Calculated properties

crystal; symmetry; case; measured; theory; remark; result
La7Ti8Sb9O48; P3; -; -; HSE; -; formation energy -2.60 eV atom⁻¹
cesium uranium oxide Cs₂UO₄; Pbam; -; Cs2UO4 (I4/mmm): formation enthalpy -1928.5 kJ/mol (powder, 298.15 K, from HF cycle, solution calorimetry); r²SCAN+rVV10; -; formation energy -2.82 eV atom⁻¹
BaIr2In9; P6/mmm; -; -; r²SCAN; -; K0 69 GPa
Ni₃PbSn intermetallic; Pnma; -; -; r²SCAN; -; volume 15.5 Å³ per atom
CoZn intermetallic; I4₁/amd; -; -; r²SCAN; -; K0 146 GPa
Cu₂ZnSiTeSe₃(010) slab; Cm; -; -; RPBE; -; DFT-RPBE adsorption energy E_ads of C 4.03 eV
CsLi₂Au₄ intermetallic; P4/mmm; -; -; GGA-PBEsol; -; volume 21.3 Å³ per atom
RhPt₄ intermetallic; I4/m; (121) slab; -; r²SCAN; -; surface energy per unit area 1.75 J m⁻²
PmCd2F7; P-1; -; -; r²SCAN+rVV10; -; volume 12.7 Å³ per atom
CaPb₂ZnTe₂O₁₂(0001) slab; P-3; -; -; r²SCAN+rVV10; -; "depth of the valence band maximum below the vacuum level in semilocal DFT 8.41 eV; electron affinity at the semilocal level 6.74 eV"
Fe₂₆Pt₃ intermetallic; R-3m; -; -; r²SCAN; -; "shear modulus 73 GPa; Young's modulus E 193 GPa"
lutetium iridium germanide LuIr₂Ge₂; P4/nmm; He interstitial (Heᵢ); -; r²SCAN; in a cell of 20 atoms; "binding energy (BE) of one additional He atom -2.00 eV; effective volume of one added helium atom 5.6 Å3"
La₂OSeF₂; P6₃/m; -; -; HSE; -; calculated band gap Eg 3.59 eV
CaLaNiTaO₆(102) slab; P2₁; against: GaAs; -; band alignment (HSE06, as a correction to r²SCAN+U); about 1.3 eV less on a face of like energy; E_CBM − E_CBM(GaAs) at the HSE06 level 3.34 eV
Hf2W3Re; R-3m; (10-17) surface; -; r²SCAN; -; work function φ 3.90 eV
iron boride FeB; Pnma; -; saturation moment per atom 0.56 μB (extrapolated to 0 K); GGA-PBEsol; -; net magnetic moment μ 0.56 μ_B/atom
KAg₃GaTa₃O₁₂; R-3; -; -; r²SCAN; -; net magnetic moment μ 0.10 μ_B/atom
yttrium gallium titanium oxide Y₃Ga₃Ti₂O₁₂; Ia-3d; -; -; r²SCAN; the magnetic order is undecided; net magnetic moment μ 0.03 μ_B/atom
tin silicide SnSi₉; Imm2; -; -; r²SCAN; -; net magnetic moment μ 0.00 μ_B/atom
CsBaSr2Mg7Al9N16; P1; (100) surface; -; r²SCAN; may be polar; surface energy per unit area 1.44 J m⁻²
lithium copper arsenide Li₂CuAs; F-43m; -; -; an optimally tuned hybrid (PBE-based); -; "SR exact-exchange weight from optimal tuning 24.4 %; Wannier spread Ω of the orbital used for tuning 3.26 Å²"
Co2TcO4(OH)3; P21/m; -; -; r²SCAN+U+rVV10; the magnetic order is undecided; "largest site-resolved magnetic moment 2.61 μB; net magnetization 0.45 T; E(lowest non-FM order) − E(FM) 0.0 meV per magnetic atom"
SrAgTiTaO₆(2-1-13) slab; R3; -; -; r²SCAN; -; surface energy per unit area 1.06 J m⁻²
niobium carbide Nb₃₁C₃₂; Pm-3m; -; -; GGA-PBEsol; -; "average surface energy γ_avg of the Wulff particle 1.62 J m⁻²; Wulff shape flatness 1; crystal elongation from the Wulff construction 1; nanoparticle formation energy (size 5 nm) -0.382 eV atom⁻¹"
SrLaCuTiO6; P2/c; -; -; r²SCAN; -; calculated band gap Eg 0.00 eV
niobium gallium carbide Nb₅Ga₂C₄; P6₃/mmc; -; -; GGA-PBEsol; -; volume 13.1 Å³ per atom
hafnium titanium nitride HfTi₄N₄; I4/m; -; -; r²SCAN; -; "shear modulus 140 GPa; Young's modulus E 352 GPa"
CuMg4O5; I4/m; -; -; r²SCAN+U; -; net magnetic moment μ 0.00 μ_B/atom
Y₂Pd intermetallic; I4/mmm; -; -; r²SCAN; -; K0 66 GPa
zirconium vanadium oxide ZrVO; P4/nmm; -; -; r²SCAN; -; calculated band gap Eg 0.00 eV
SrGeO₃; P-1; -; SrGeO3 (cubic perovskite, Pm-3m): smallest direct gap 3.5 eV, band gap 2.7 eV; HSE; -; "calculated lowest direct bandgap 5.25 eV; bandgap calculated with spin–orbit coupling (SOC) 5.25 eV"
NaCa3GeSe3; I-43m; -; -; HSE; -; calculated band gap Eg 2.14 eV